First-principles data

- LiLaPd6B in P42/mmc, no. 131, (112) face: r2SCAN meta-GGA specific surface energy 1.43 J m-2
- Fe3Ni in P4/mmm, no. 123: r2SCAN meta-GGA formation energy per atom -0.04 eV/atom
- Rb3Ac2AuS4 in R-3m, no. 166: r2SCAN meta-GGA magnetic moment per atom 0.00 μB/atom
- Li8Cd4InSn2SbTe16 in P-4m2, no. 115: r2SCAN+rVV10 atomic volume 32.3 Å³/atom
- PdSi4Se8 in P-4, no. 81: r2SCAN+rVV10 formation energy per atom -0.39 eV/atom
- ordered Hg0.25Cd0.75Te in P-43m, no. 215, (100) face: r2SCAN+rVV10 specific surface energy 0.34 J m-2
- AgAl5Te2Se6 in P2: r2SCAN+rVV10 magnetic moment per atom 0.00 μB/atom
- Tl5Cu4Sc10S20 in P-1, no. 2: r2SCAN+rVV10 calculated density 4.86 g cm⁻³, energy relative to the most stable decomposition products 13 meV/atom, E_coh per atom 4.96 eV/atom, density of states at the Fermi level 0.15 per eV per atom
- anatase TiO2 in I41/amd, interstitial Ag: r2SCAN, against HSE06's band edges depth of the defect's deepest level from the nearer band edge 1.69 eV
- Ti2NiPd5 in Cmcm, no. 63: r2SCAN meta-GGA calculated band gap Eg 0.00 eV
- Hf2ReRh in P4/mmm, no. 123: r2SCAN meta-GGA formation energy per atom -0.75 eV/atom
- β-pentalithium aluminate: G0W0 with the Bethe-Salpeter equation (from r2SCAN) calculated optical gap E_opt from G_0W_0 plus the Bethe-Salpeter equation 7.40 eV, lowest G₀W₀-BSE excitation energy at Q = 0 7.46 eV, calculated exciton binding energy Eb accounted for in the optical band gap 1.00 eV
- copper(I) orthovanadate in I-42m, no. 121: r2SCAN+U formation energy per atom -1.28 eV/atom
- MnAl2 in C2/c, no. 15: r2SCAN meta-GGA signed spin polarisation of the current (majority +, minority −) 0.00 %, lowest plasma frequency ωp along any direction 2.28 eV, maximum directional plasma frequency ωp,max 3.62 eV, ρλ 23.0 10⁻¹⁶ Ω m², ρλ figure of merit along the optimum axis 16.5 10⁻¹⁶ Ω m², resistivity times electron mean free path along the axis where the product is largest 34.0 10⁻¹⁶ Ω m²
- Ca8PbCu7F32 in Cmmm: r2SCAN+U, quasi-harmonic to first order orientation-averaged CLTE at 300 K calculated with r²SCAN+U 16.2 ×10⁻⁶ K⁻¹, r2SCAN+U mean CLTE, 300 K to 1000 K 17.7 ×10⁻⁶ K⁻¹, average Grüneisen parameter at 300 K (r2SCAN+U) 1.31, αK_T at 300 K from r²SCAN+U 3.60 MPa/K
- ordered K2PdGe0.5Si4.5S12 in P4/n, no. 85: HSE06 hybrid DFT calculated smallest direct gap 2.72 eV
- Na2MgCl4 in Fd-3m, no. 227, ion: Mg, by: vacancy, directions: 1: a search for hops corrected in HSE06 (with a learned potential, which alone relaxed some or all structures) (remark: here with no correction for the supercell's size) Mg vacancy migration barrier along the lowest-energy path (HSE06) 0.52 eV
- MgCdSi2P4 in Pc, (010) surface: r2SCAN+rVV10 ionization potential 5.74 eV
- MgNb7V7AsO32 in P1: r2SCAN+U magnetic moment per atom 0.00 μB/atom
- scandium monosilicide in I41/amd, no. 141: r2SCAN meta-GGA modulus of rigidity (G) 73 GPa, Young's modulus (Y) 179 GPa
- zinc orthoperiodate in Pn-3, no. 201: an optimally tuned hybrid with spin-orbit coupling calculated band gap Eg 3.40 eV
- Nb5Se4 in I4/m, (120) surface: r2SCAN meta-GGA (remark: perhaps lowered by a distortion) specific surface energy 0.73 J m-2
- Sc2IF5 in P4/mbm, no. 127: DD-RSH-CAM with spin-orbit coupling calculated band gap Eg 6.40 eV
- gallium(II) selenide in P-3m1, no. 164: vdW-DF-cx atomic volume 24.5 Å³/atom; vs expt.: GaSe (P63/mmc): volume = 24.24 Å³/atom (diffraction)
- Ta4Ir5Al in P2/m, no. 10, (001) face: BEEF-vdW, on RPBE's structures energy of adsorption Ead of hydrogen at the BEEF-vdW level -0.30 eV, OH adsorption energy (BEEF-vdW) -0.77 eV, BEEF-vdW adsorption energy difference E_ads(H) − E_ads(OH) 0.47 eV
- CaRh3Si2 in Imma, no. 74: r2SCAN meta-GGA magnetic moment per atom 0.00 μB/atom
- Ni3Al2Si2 in R-3m, no. 166, (01-18) face, NSP calculation: r2SCAN meta-GGA specific surface energy 1.35 J m-2
- molybdenum trisulphide in Ama2, no. 40, (031) face: r2SCAN+rVV10 specific surface energy 0.17 J m-2
- Ca6Sn2O in Fm-3m, (311) surface: r2SCAN meta-GGA specific surface energy 0.84 J m-2
- ilmenite-type ZnTiO3 in R-3, ion: O, by: vacancy, directions: 1: r2SCAN (on a learned potential's structures, which DFT didn't relax again where its forces were small, with any size correction from that potential's own relaxations) Em(V_O) along the lowest-barrier path 0.78 eV
- Li8PbHg4Sn3Te16 in P-4m2, no. 115, NSP calculation: r2SCAN+rVV10 atomic volume 32.4 Å³/atom
- Rh3In3Bi4 in Im-3m: r2SCAN+rVV10 B0 98 GPa